ScPdAuAg [#119], (100) surface, 8.0 Å thin film by v2-sregTM -> vacuum work function 4.24 eV
CrPd4Au4 [#139], (110) surface, 11.9 Å thin film by DFT-PBEsol (remark: not the ground state) -> magnetic moment 0.38 μB/atom
Hf2Ti2CN3 [#160] by DFT-r2SCAN -> N(E) within ~0.4 eV of EF 0.319 states/eV per atom
TiTa2Nb5 [#139] by DFT-r2SCAN -> lattice parameter along the a axis 4.666 Å, c 13.16 Å
Sc2Au2Zn3, (100) film, about 9 Å thick (on the ordered crystal's own axes) by DFT-PBEsol -> calculated bandgap energy 0.00 eV
RhCoZnGa [#216], Hg incorporated on the Ga sublattice (Hg_Ga), 1 in every 8 substituted by DFT-HSE06 (remark: doubtful) -> energy of substitution 2.67 eV
YbAuSb, (10-10)-oriented film, with a thickness of about 8 Å by DFT (LDA) -> vacuum work function 4.65 eV
CaPt4Ge2 [#136], (001) surface, 7.9 Å thin film by DFT-PBEsol -> specific surface energy 1.54 J/m²
MgAg8In2 [#12], (100) surface, 13.9 Å thin film by DFT-PBEsol -> vacuum work function 4.20 eV
UB2 [P6/mmm], La substituting for U, 1 in 12 by DFT-HSE06 -> N(E) within ~0.4 eV of EF 0.504 states/eV per atom
CaTlSbCl6 [#149], (11-20) surface, 3.5 Å thin film by DFT-HSE06 -> calculated bandgap energy 3.27 eV
Sc4SbS3 [#194], Mn incorporated on the Sb sublattice (Mn_Sb), 1 in every 6 substituted by HISS -> N(E) within ~0.4 eV of EF 0.363 states/eV per atom, spin polarisation near the Fermi level 0.29 %, total spin moment per cell 4.59 μB, maximum spin magnetic moment on a single atom 4.804 μB
Pd4Au3Al [I4/mmm], (100) surface, 8.2 Å film by DFT-r2SCAN -> average nearest-neighbour interatomic distance 2.648 Å, height difference between the highest and lowest nuclei in the film 6.464 Å, shortest interatomic distance d_min 2.556 Å
Ti4Nb4Mo4CoCu3 [P-43m] by DFT-HSE06 -> magnetic moment 0.11 μB/atom
MgLa2Ga2, (100)-oriented film, about 8 Å thick, orientation given in the ordered crystal's axes, with silicon in place of the outermost gallium by DFT-r2SCAN -> calculated bandgap energy 0.00 eV
K2PtI6 [#128], Te incorporated on the I sublattice (Te_I) (5-fold site), 1 in every 24 substituted by DFT-HSE06 (remark: doubtful) -> calculated maximum gap around the Fermi energy 0.893 eV, calculated HOMO-LUMO energy gap ΔEHL 0.893 eV; vs experiment: undoped K2PtI6 (P4/mnc): optical gap 1.36 eV (powder)
In4Ga3P3As4 [#8], Ti incorporated on the In sublattice (Ti_In) (next to 3 As and 1 P), 1 in every 12 substituted by PET-OMat-S (machine-learned potential) -> energy of substitution -0.22 eV
Ti6InBi [Amm2], neutral Ti-on-In antisite, 32-atom cell by DFT-r2SCAN -> N(E) within ~0.4 eV of EF 1.168 states/eV per atom
Ru2RhPt [#99], neutral Pt-on-Rh antisite (Pt_Rh), vs. pure elements, 32 atoms/cell by SG4 (remark: doubtful: it includes the strain energy of another functional's geometry) -> formation enthalpy -0.18 eV
orthorhombic CuGeO3, Nb incorporated on the Ge sublattice (Nb_Ge), 1 in every 6 substituted by DFT-r2SCAN (remark: not the ground state) -> total spin moment per cell 5 μB, maximum spin magnetic moment on a single atom 0.646 μB
MgAu3Cu [#15], neutral Au-on-Mg antisite (Au_Mg), 30-atom supercell by DFT-r2SCAN -> N(E) within ~0.4 eV of EF 0.278 states/eV per atom
MoSSe [#59], atomically thin sheet, 4L by HSE06+D3 -> ionisation energy 5.58 eV
TiAu3Zn2 [#123], Li incorporated on the Zn sublattice (Li_Zn), 1 in every 8 substituted by r²SCAN+D3(BJ)-ATM -> energy of substitution -0.78 eV
tetradymite-type Sb2SeTe2, Ga incorporated on the Sb sublattice (Ga_Sb), 1 in every 14 substituted by HSE06+D3(BJ) (remark: doubtful: it includes the strain energy of another functional's geometry) -> energy of substitution -0.25 eV